DFT results

crystal  symmetry  case  theory  remark  result  observed
In5N2PAs2  Cm  -  LDA  doubtful: it includes the strain energy of another functional's geometry  enthalpy of formation -0.1 eV per atom  -
Pt2Ta  Cmcm  [001]–[100] shear strain: +1.5%  SG4  -  electronic density of states near the Fermi level (within about 0.2 eV) 0.447 states/eV per atom; strain-induced change in total energy 1.253 meV atom⁻¹; stress in shear 1.704 GPa  -
Ag2TeI4  I4/m  -  MACE-MPA-0 (machine-learned potential)  -  volume 40 Å3/atom  -
RhCo3Pt2  P2/m  -  PET-OMat-S (machine-learned potential)  without LO-TO splitting  ω_max(Γ) 236 1/cm  -
Zr2TiPdSi4  Pm  -  PET-OMat-S (machine-learned potential)  -  volume 16 Å3/atom  -
ZnAuY2  P4/mmm  -  HSE06  without LO-TO splitting  ω_max(Γ) 168 1/cm  -
GaIn3AsP3  R3m  -  r²SCAN  -  enthalpy of formation -0.4 eV per atom  -
Au2CsPSe4  I222  at p = 1.5 GPa  HISS  -  theoretical E_g^dir 2.393 eV  -
W  P6/mmm  -  GGA-PBEsol  -  electronic density of states near the Fermi level (within about 0.2 eV) 1.283 states/eV per atom; average Fermi velocity 3.782 10⁵ m/s  -
MgS (magnesium sulphide)  P63/mmc  cell parameters taken from MgSe  HSE06  -  theoretical band gap E_g 3.5 eV  -
Cu2LaMg  Fm-3m  +3.6% biaxial (111) strain at constant perpendicular cell length  HSE06  -  theoretical band gap E_g 0.0 eV  -
InPdRuMg  F-43m  under biaxial strain of -2.4% in the (111) plane  r²SCAN+D3(BJ)  -  volume 15 Å3/atom  -
Ca6Se3Te2S  C2/m  -  GGA-PBEsol  -  longitudinal wave speed c_L in a polycrystal 4.777 km/s; polycrystalline transverse sound velocity 2.824 km/s; Debye temperature derived from elastic moduli 311.6 K  -
In2BaS2Se2  Cccm  -  GGA-PBEsol  -  volume 29 Å3/atom  -
AlReGe  P4/nmm  -  vdW-DF3-opt1  doubtful: it includes the strain energy of another functional's geometry  enthalpy of formation -0.2 eV per atom  -
LiHfSc2  P4/mmm  -  HSE06  -  electronic density of states near the Fermi level (within about 0.2 eV) 0.918 states/eV per atom; average Fermi velocity 2.699 10⁵ m/s; Voigt–Reuss–Hill shear modulus 19.94 GPa; VRH-averaged elastic modulus E 51.46 GPa; elastic modulus C11 94.54 GPa; elastic modulus C12 23.73 GPa  -
GaV4C2As  P-6m2  -  GGA-PBEsol  -  enthalpy of formation -0.6 eV per atom  -
Pb4GeS3Se2  I4mm  -  PET-OMAD-S (machine-learned potential)  -  enthalpy of formation -0.5 eV per atom  -
TiWSi3C5  P3m1  under uniaxial strain of -2.4% in the [11-20] direction  HSE06  doubtful: the cells may differ in a second way, such as a distortion that only some of them made, so their differences needn't come from the stated change  electronic density of states near the Fermi level (within about 0.2 eV) 0.133 states/eV per atom; strain-induced change in total energy 2.633 meV atom⁻¹; axial stress under uniaxial loading (tensile positive) -7.410 GPa  -
rock-salt titanium monocarbide  Fm-3m  under uniaxial strain of -1% in the [111] direction  PET-MAD-S 1.6 (machine-learned potential)  -  strain-induced change in total energy 1.383 meV atom⁻¹; axial stress under uniaxial loading (tensile positive) -4.203 GPa  -
AuLaNaSb  F-43m  -  HSEsol  -  theoretical band gap E_g 0.4 eV  -
AgBaSeF  P4/nmm  under uniaxial strain of +3% in the [100] direction  LDA  without LO-TO splitting  ω_max(Γ) 269 1/cm  -
Hg2Cd2MgSe5  Imm2  -  GGA-PBEsol  -  wavenumber of the lowest-lying optical phonon at the Brillouin zone centre (negative if imaginary) 20.02 1/cm; isotopically pure lattice thermal conductivity κ_pure at 300 K, averaged over x, y and z 1.321 W/(m·K)  -
Pd2Ta3  I4/mmm  -  GGA-PBEsol  -  electronic density of states near the Fermi level (within about 0.2 eV) 0.681 states/eV per atom; Voigt–Reuss–Hill shear modulus 72.60 GPa; VRH-averaged elastic modulus E 196.2 GPa; elastic modulus C11 271.0 GPa; elastic modulus C12 223.8 GPa; elastic modulus C13 173.1 GPa  -
zinc-blende BP  F-43m  -2% uniaxial strain along [110]  PBE0  -  volume 11 Å3/atom  unstrained BP (F-43m): volume 11.77 Å³/atom (diffraction)
CuSc6P2  P-62m  -  optB88-vdW  -  magnetic moment 0.0 μB/atom  -
AlAg5  P4/mmm  at p = 3 GPa  r²SCAN  -  wavenumber of the lowest-lying optical phonon at the Brillouin zone centre (negative if imaginary) 59.08 1/cm  -
VW3CN  Imm2  -  PBEsol+DMFT  -  theoretical band gap E_g 0.0 eV  -
WMoRuNi  Pmmm  -  WC  -  electronic density of states near the Fermi level (within about 0.2 eV) 0.596 states/eV per atom; average Fermi velocity 4.938 10⁵ m/s  -
4H-zinc sulphide  -  -  evGW@r²SCAN  -  theoretical E_g^dir 4.093 eV  band gap 3.85 eV (4H)
MoN2F4  P-1  -  r²SCAN+rVV10  -  maximum first-shell bond length around fluorine 2.074 Å  -
AlSc2Y2N5  R3m  -  evGW0@r²SCAN  -  theoretical band gap E_g 0.8 eV  -